First-principles data

Crystal  Symmetry  Case  Method  Remark  Result  expt.
MnSnTa2O8  C2/m  -  DFT (PBE)  -  heat of formation -2.23 eV atom⁻¹  -
CrMoCN  P3m1  +2% biaxial strain in the (0001) plane  PBE+rVV10L  doubtful: it includes the strain energy of another functional's geometry  strain energy -1.664 meV per atom  -
Mo3Ge2Si4  Fmm2, orthorhombic  -  MACE-MPA-0 (machine-learned potential)  -  lowest q = 0 optical phonon frequency ν_opt (minus sign if imaginary) 147.0 cm⁻¹  -
ZrGeO4  I-4m2  -  GW (G0W0 from PBE)  -  theoretical band gap 4.88 eV  -
TaIrO4  P21/c  at 10 GPa  r2SCAN+D3(BJ)-ATM  -  CBM effective mass 0.84 m_0  -
pyrite-type OsS2  Pa-3, cubic  -  PET-OMat-S (machine-learned potential)  -  average volume per atom 15.1 Å³ per atom  volume = 14.79 Å³/atom (diffraction)
wurtzite CdSe  P63mc  +1.6% biaxial strain in the (0001) plane  DFT (PBEsol)  -  average volume per atom 28.7 Å³ per atom  unstrained CdSe (P63mc): volume = 28.05 Å³/atom (diffraction)
ordered PbHf0.5Ti0.5O3  Fm-3m, cubic  -  DFT (PBE)  -  elastic stiffness c11 298.9 GPa; elastic stiffness c12 105.3 GPa; hole eff. mass (directional harmonic avg.) 0.447 m_0  -